{"formula": "Sn4GeSeTe4", "sg": "R3m, rhombohedral", "xc": "PET-OMat-S (machine-learned potential)", "atomic volume [Å3/atom]": 31}
{"formula": "Pb2HfTiS6", "sg": "Pmm2, orthorhombic", "xc": "PBE", "atomic volume [Å3/atom]": 26}
{"formula": "Ga4Al2N3As3", "sg": "P3m1, trigonal", "case": "-2% isotropic strain within the (0001) plane", "xc": "LDA", "atomic volume [Å3/atom]": 16}
{"formula": "Cd3ZnSe4", "sg": "P3m1", "case": "-1.5% biaxial strain in the (0001) plane", "xc": "PBE", "atomic volume [Å3/atom]": 27}
{"formula": "ZnPbO2", "sg": "P4mm", "case": "+1% uniaxial strain along [100]", "xc": "optB88-vdW", "atomic volume [Å3/atom]": 16}
{"formula": "cubic perovskite SrNbO3", "sg": "Pm-3m", "observed": "SrNbO3 (Pnma): volume 13.07 Å³/atom (diffraction)", "xc": "PET-OMat-S (machine-learned potential)", "atomic volume [Å3/atom]": 14}
{"formula": "Ge2Si3", "sg": "R-3m, rhombohedral", "xc": "PET-OMAD-S (machine-learned potential)", "atomic volume [Å3/atom]": 21}
{"formula": "In2AlGaN4", "sg": "Cm", "case": "+0.5% biaxial strain in the (100) plane", "xc": "PET-OMat-S (machine-learned potential)", "atomic volume [Å3/atom]": 14}